{"compound": "rhombohedral Ba2BiTaO6", "space_group": "R-3, No. 148", "system": "-1% [0001] uniaxial strain", "method": "PET-OMat-S (machine-learned potential)", "atomic volume [Å^3/atom]": 16.2}
{"compound": "cubic PbTiO3", "space_group": "Pm-3m, No. 221", "system": "optimized from Pm-3m input geometry", "method": "MACE-MPA-0+D3(BJ) (machine-learned potential)", "atomic volume [Å^3/atom]": 12.3, "measured": "PbTiO3 (P4mm): volume 12.66 Å³/atom (90 K, diffraction)"}
{"compound": "trigonal HfSSe", "space_group": "P3m1, No. 156", "method": "PET-OMat-S+D3(BJ) (machine-learned potential)", "atomic volume [Å^3/atom]": 22.9}
{"compound": "ScNbMo2Fe2", "space_group": "Imm2", "system": "+1% uniaxial strain along [010]", "method": "PBEsol", "atomic volume [Å^3/atom]": 14.9}
{"compound": "monoclinic As2Se3", "space_group": "C2/m, No. 12", "method": "MACE-MPA-0+D3(BJ) (machine-learned potential)", "atomic volume [Å^3/atom]": 24.3, "measured": "volume 23.13 Å³/atom (diffraction)"}
{"compound": "tetragonal ordered Sn0.25Si0.25Ge0.5", "space_group": "P-4m2, No. 115", "system": "+2% (001) biaxial strain", "method": "PBE", "atomic volume [Å^3/atom]": 26.3}
{"compound": "trigonal ordered Cd0.5Zn0.5Te", "space_group": "P3m1, No. 156", "method": "Stillinger-Weber (force field)", "atomic volume [Å^3/atom]": 31.0}
{"compound": "hexagonal InN", "system": "+0.8% (0001) biaxial strain", "method": "GFN1-xTB (tight binding)", "atomic volume [Å^3/atom]": 17.6, "measured": "unstrained InN (P63mc): volume 15.39 Å³/atom (diffraction)"}